Calculated properties

| crystal | symmetry | case | method | remark | result | observed |
|---|---|---|---|---|---|---|
| sperrylite (PtAs₂) | - | - | BLYP | - | cell parameter a 6.191 Å | a = 5.968 Å (pyrite, 298 K, X-ray diffraction) |
| tetragonal InPS₄ | I-4 | structure from r2SCAN relaxation | HISS | - | computed minimum direct band gap 4.15 eV | band gap = 3.44 eV |
| Heusler Co₂TiSn | - | - | HSEsol | - | spin magnetic moment μS on the cobalt atom 1.48 μ_B; spin magnetic moment μS on the titanium atom 0.50 μ_B | ordered moment = 1.03 μB (for Co, Moment per Co) |
| Zn₂SiO₄-I | - | - | r²SCAN | - | computed minimum direct band gap 3.49 eV | band gap = 5.4 eV (willemite) |
| stannite-type Cu₂CdSnSe₄ | - | - | HSE06 | - | computed minimum direct band gap 0.69 eV | band gap = 0.94 eV (stannite, 300 K, direct, average or recommended value) |
| antiferroelectric orthorhombic NaNbO₃ | Pbcm | - | LAK | - | formation energy -2.8 eV atom⁻¹ | formation enthalpy = -1315.9 kJ/mol (298 K) |
| Tl3CuNb2Se12 | P21/c | - | r2SCAN, corrected for spin-orbit coupling | - | formation energy -0.5 eV atom⁻¹ | - |
| Sr2PbO4-type Cd₂SnO₄ | - | - | HSE06+D3 | - | computed minimum direct band gap 2.23 eV | - |
| orthorhombic YF₃ | - | - | HSEsol | - | computed bandgap 10.3 eV | - |
| SmPO4 | P21/c | - | revPBE | - | formation energy -2.8 eV atom⁻¹ | formation enthalpy = -1966 kJ/mol (monazite, powder, 298.15 K, high temperature drop solution calorimetry) |
| pyrochlore AgSbO₃ | - | - | vdW-DF3-opt2 | - | atomic volume 14 Å3/atom | volume = 13.44 Å³/atom (298 K, diffraction) |
| triclinic Tl₄Nb₂S₁₁ | P-1 | structure relaxed with r2SCAN+rVV10 | HSE06 | - | computed minimum direct band gap 1.89 eV | - |
| Na2In2SiS6 | Cc | - | HSEsol | - | cell parameter a 11.905 Å; b-axis lattice constant 7.873 Å; c-axis length 12.202 Å; beta 108.17 degrees | - |
| ThSi | Pnma | - | revPBE | - | formation energy -0.7 eV atom⁻¹ | formation enthalpy = -30.6 kcal/mol, or -0.663 eV/atom (298 K) |
| C15 LaRu₂ | - | - | B3LYP | - | magnetic moment 0.1 Bohr magnetons per atom | - |
| hexagonal La₂O₃ | - | - | vdW-DF3-opt2 | - | bulk modulus 121 GPa | bulk modulus = 102 GPa (powder, high-pressure X-ray diffraction) |
| Co3O4 | Fd-3m | - | vdW-DF2 | - | spin magnetic moment μS on the cobalt atom 2.21 μ_B | ordered moment = 3.26 μB (for Co²⁺ on the tetrahedral site, at 4.2 K, by neutron diffraction) |
| orthorhombic Th₂Se₅ | Pbcn | - | HSE06+D3 | - | computed bandgap 1.4 eV | - |
| CdSb-type ZnSb | - | - | OFR2 | - | formation energy 0.0 eV atom⁻¹ | formation enthalpy = -15 kJ/mol, or -0.08 eV/atom (298 K, thermochemical tables) |
| antifluorite K₂O | - | - | r2SCAN+rVV10 | - | cohesive energy E_coh 2.78 eV atom⁻¹ | cohesive energy = 789 kJ/mol (atomization enthalpy from thermochemical formation enthalpies) |
| orthorhombic InBr | Cmcm | - | RPBE | it relaxed far from the starting structure | formation energy -0.7 eV atom⁻¹ | formation enthalpy = -41.9 kcal/mol (298 K) |
| ThCr2Si2-type LaPd₂As₂ | - | - | BEEF-vdW | - | longitudinal elastic wave velocity 4.17 km/s; speed of sound (shear) 2.06 km/s; Debye temperature 252 K | Debye temperature = 261 K (calorimetric, low-temperature specific heat) |
| rhombohedral ReCl₃ | R-3m | - | B3LYP | it relaxed far from the starting structure | atomic volume 48 Å3/atom | volume = 26.13 Å³/atom (diffraction) |
| bertrandite (Be₄Si₂O₇(OH)₂) | - | - | vdW-DF-cx | - | cell parameter a 8.717 Å; b-axis lattice constant 15.160 Å; c-axis length 4.576 Å | a = 8.713, b = 15.268, c = 4.568 Å (diffraction, on the paper's own axes) |
| CsCl-type TlI | - | - | PBEsol | - | atomic volume 35 Å3/atom | volume = 36.99 Å³/atom (diffraction) |
| orthorhombic K₂CuNbS₄ | Fddd | - | MS2 | - | atomic volume 27 Å3/atom | volume = 26.50 Å³/atom (diffraction) |
| triclinic CuWO4 | P-1 | - | HSE06 | - | bulk modulus 99 GPa | bulk modulus = 139 GPa (triclinic cuproscheelite, high-pressure powder x-ray diffraction) |
| Ag5SbS4 | Cmc21 | - | BLYP | it relaxed far from the starting structure | formation energy -0.2 eV atom⁻¹ | - |
| hexagonal InN | - | - | optB88-vdW | - | atomic volume 16 Å3/atom | volume = 15.39 Å³/atom (diffraction) |
| defect stannite HgIn₂Te₄ | - | - | PBE0 | - | elastic tensor component C33 35.8 GPa; elastic tensor component C44 17.8 GPa; elastic tensor component C66 25.3 GPa | C33 = 44.7 GPa (defect stannite, single crystal, ultrasonic pulse superposition), C44 = 21.4 GPa (defect stannite, single crystal, 77 K or room temperature, ultrasonic pulse superposition), C66 = 24.1 GPa (defect stannite, single crystal, 77 K, ultrasonic) |
| orthorhombic EuBiW₂O₉ | Pnma | - | PBEsol | - | spin magnetic moment μS on the europium atom 5.94 μ_B | - |
| spinel CuRh₂S₄ | - | - | vdW-DF2 | - | cell parameter a 10.182 Å | a = 9.72 Å (spinel) |